First-principles data

HfZrN2 [Pmmn], +2% biaxial strain in the (001) plane by r²SCAN => mean in-plane stress σ∥ (positive = tensile) 10.94 GPa
β-Ge3N4, ε_biax = -0.75% in the (0001) plane by GGA-PBEsol => static εr 10.2 [experiment: Ge3N4 (amorphous): static permittivity 8 (film, vapor deposited, average over growth temperatures)]
ZnPbO2 [P4/nmm], ε_biax = +2% in the (001) plane by GGA-PBEsol => lowest optical-branch frequency at the BZ center (negative for an imaginary mode) -55.08 cm⁻¹
ZrTi3Si4 [Pmmm], -1% uniaxial strain along [100] by SevenNet-l3i5 (machine-learned potential) => mean atomic volume 15.6 Å³/atom
wurtzite AlN [P63mc] by MEAM (force field) => mean atomic volume 10.4 Å³/atom [experiment: volume 10.43 Å³/atom (diffraction)]
SiSSe [P3m1] by PBE0 => calculated minimum vertical band gap 2.985 eV
Ag7CuO4 [R-3m], ε_biax = -2% in the (10-10) plane by CHGNet 0.3.0 (machine-learned potential) => mean atomic volume 17.8 Å³/atom
PdNi3 [Pmm2] by r²SCAN (remark: doubtful: it includes the strain energy of another functional's geometry) => formation energy 0.12 eV per atom
AlIn2ScO6 [R3], -1% [0001] uniaxial strain by GGA-PBEsol => elastic strain energy 0.796 meV per atom, tension-positive uniaxial stress -1.972 GPa
AsAlNSb [P3m1] by GGA-PBE => formation energy 0.32 eV per atom
Ga3PAs2 [I-4m2], on the lattice of In3PAs2 by GGA-PBE => bulk modulus B0 17 GPa
ordered Zr0.25Ti0.75O2 [P-4m2] by GGA-PBEsol => direction-averaged hole mass mh (harmonic mean) 2.086 m_e
ZrAu2 [I4/mmm] by GGA-PBEsol => mean atomic volume 18.2 Å³/atom
NbTaK2S6 [P4/mmm] by GGA-PBEsol (remark: doubtful) => electronic density of states near the Fermi level (within about 0.2 eV) 0.331 states/eV per atom
SnCuAu2 [Pmm2] by MACE-MPA-0 (machine-learned potential) => mean atomic volume 18.3 Å³/atom
HgCd2BeTe4 [Pmm2] by GGA-PBEsol => mean atomic volume 30.8 Å³/atom